Simulation summary

3R-MoS2, biaxially strained by +0.75% in the (0001) plane by rev-vdW-DF2 => atomic volume 18.0 Å^3/atom [experiment: unstrained MoS2 (R3m): volume 17.73 Å³/atom (diffraction)]
SnSi3C4 (space group P3m1, trigonal) by DFT-PBE => atomic volume 11.9 Å^3/atom
lithium hydride LiH (space group Fm-3m, cubic) by PET-MAD-S 1.6 (machine-learned potential) => atomic volume 8.0 Å^3/atom [experiment: volume 8.45 Å³/atom (diffraction)]
GeSb2S4 (space group R3m, rhombohedral) by rev-vdW-DF2 => atomic volume 23.2 Å^3/atom
WSeTe (space group Pm, monoclinic) by optB88-vdW => atomic volume 24.6 Å^3/atom
Cs5Cl3Br2 (space group Immm, orthorhombic) by PET-OMat-S (machine-learned potential) => atomic volume 46.8 Å^3/atom
dolomite-type SrB2SnO6, biaxially strained by +1% in the (0001) plane by DFT-PBE => atomic volume 12.4 Å^3/atom [experiment: unstrained SrB2SnO6 (R-3): volume 11.82 Å³/atom (diffraction)]
V8RuSn4Si2 (space group I-42m) by DFT-PBE => atomic volume 16.0 Å^3/atom
Ga4N3P (space group P-6m2) by PBE+D3(BJ) => atomic volume 17.7 Å^3/atom
langasite-type Ba3Ga3Si2NbO14 by SevenNet-0 (machine-learned potential) => atomic volume 14.8 Å^3/atom
NbO2 (space group I41/amd), -1% biaxial strain in the (110) plane by DFT-r2SCAN => atomic volume 11.7 Å^3/atom [experiment: unstrained NbO2 (I41/a): volume 11.59 Å³/atom (diffraction)]
Li3AgCl3Br (space group I4mm, tetragonal), +2% axial strain in the [110] direction by PBE+D3 => atomic volume 19.4 Å^3/atom
lead zirconium hafnium oxide Pb2ZrHfO6 (space group Pmm2, orthorhombic), -1.6% axial strain in the [001] direction by CHGNet 0.3.0 (machine-learned potential) => atomic volume 14.8 Å^3/atom
K2SeBr6 (space group Fm-3m, cubic), biaxially strained by +0.75% in the (001) plane by SevenNet-l3i5 (machine-learned potential) => atomic volume 34.2 Å^3/atom [experiment: unstrained K2SeBr6 (Fm-3m): volume 30.91 Å³/atom (diffraction)]
hafnium titanium oxide HfTiO4 (space group I-4m2, tetragonal) by rSCAN => atomic volume 12.6 Å^3/atom
W2Se3Te (space group P3m1, trigonal), -2% axial strain in the [11-20] direction by optB88-vdW => atomic volume 22.5 Å^3/atom
aluminum gallium oxide Al3GaO6 (space group R3, rhombohedral), under 8 GPa by DFT (LDA) => atomic volume 8.5 Å^3/atom
lanthanum silver oxide LaAgO3 (space group Pm-3m, cubic) by DFT-PBEsol => atomic volume 13.2 Å^3/atom
magnesium zinc oxide MgZn3O4 (space group Amm2, orthorhombic) by DFT-PBE => atomic volume 12.3 Å^3/atom
PdAg3 intermetallic (space group I4/mmm, tetragonal) by DFT-PBE => atomic volume 17.1 Å^3/atom
beryllium erbium vanadium sulfide BeEr3VS7 (space group P63, hexagonal) by DFT-PBE => atomic volume 19.6 Å^3/atom
scandium nitride ScN (space group P63/mmc, hexagonal) by DFT-PBE => atomic volume 11.9 Å^3/atom [experiment: ScN (Fm-3m): volume 11.39 Å³/atom (diffraction)]
magnesium ruthenium oxide MgRuO3 (space group R-3, rhombohedral) by SevenNet-l3i5 (machine-learned potential) => atomic volume 10.8 Å^3/atom
Cs2CdSnBr5Cl (space group Amm2), at 6 GPa by DFT-PBEsol => atomic volume 29.8 Å^3/atom
Sn (space group R-3, rhombohedral) by PET-MAD-S 1.6 (machine-learned potential) => atomic volume 31.6 Å^3/atom [experiment: Sn (I41/amd): volume 27.05 Å³/atom (diffraction)]
ZnAuCu intermetallic (space group Imma, orthorhombic) by PET-MAD-S 1.6 (machine-learned potential) => atomic volume 15.5 Å^3/atom
BiFeO3 (space group R3c), +0.5% biaxial strain in the (0001) plane by DFT-PBE (remark: not the ground state; doubtful) => atomic volume 12.5 Å^3/atom [experiment: unstrained BiFeO3 (R3c): volume 12.46 Å³/atom (298 K, diffraction)]
indium aluminum nitride In3AlN4 (space group Cm, monoclinic), biaxially strained by -1.5% in the (001) plane by DFT-PBEsol => atomic volume 13.9 Å^3/atom
silver bismuth oxide AgBiO3 (space group R-3, rhombohedral) by optB88-vdW => atomic volume 15.2 Å^3/atom [experiment: volume 14.81 Å³/atom (diffraction)]
iron oxide FeO4 (space group C2/c, monoclinic) by rev-vdW-DF2 => atomic volume 13.2 Å^3/atom
Ti3Cu2Al (space group Pmmn), +1.6% uniaxial strain along [010] by DFT (LDA) => atomic volume 14.1 Å^3/atom
aluminum indium gallium oxide AlInGa2O6 (space group Cm, monoclinic) by MACE-MPA-0 (machine-learned potential) => atomic volume 11.7 Å^3/atom